double perovskite dicesium sodium yttrium hexachloride was studied in PBE0, where its V/N equals 32 A^3/atom. Experiment gives it a volume of 30.97 Å³/atom (diffraction).
Within r2SCAN meta-GGA, Pd2Cu3O5 (P42/m) is found to have a V/N of 11 A^3/atom.
Within r2SCAN meta-GGA, PTeO3F3 (Cc) is found to have a V/N of 16 A^3/atom.
Au5Ag2Rb3 (Cmmm) was studied in r2SCAN meta-GGA, where its magnetic moment per atom equals 0.0 μ_B/atom.
Within r2SCAN+U, LiNiCoF6 (P42nm) is found to have a magnetic moment per atom of 0.0 μ_B/atom.
Within r2SCAN meta-GGA, LiTiF4 (I41/a) is found to have a V/N of 10 A^3/atom.
ThZrCl8 (I-4) (start: HSE06) was studied in derived from G0W0 from HSE06, where its G₀W₀ quasiparticle gap opening relative to HSE06 equals 1.20 eV.
Within DFT (PBE), Cs2NaBiCl6 (Fm-3m) is found to have a formation energy of -1.7 eV atom⁻¹.